Calculated properties

Q: What does r2SCAN+rVV10 give for monoclinic TiNiAl6 (C2, No. 5)?
A: The atomic volume is 14.7 Å^3/atom.

When MnRhCoGe (F-43m) is measured, the saturation moment per atom is 1.225 μB (LiMgPdSn-type (Y-type) cubic Heusler, 5 K, vibrating sample magnetometry up to 50 kOe).
Q: What does r2SCAN give for MnRhCoGe (F-43m)?
A: The magnetic moment is 1.26 Bohr magnetons per atom.

Task: estimate the PBEsol result for V10Os (C2/m).
Answer: ΘD (elastic) 377.5 K

Task: estimate the PBEsol result for orthorhombic Co5Cu7 (Cmmm, No. 65).
Answer: bulk modulus B 194 GPa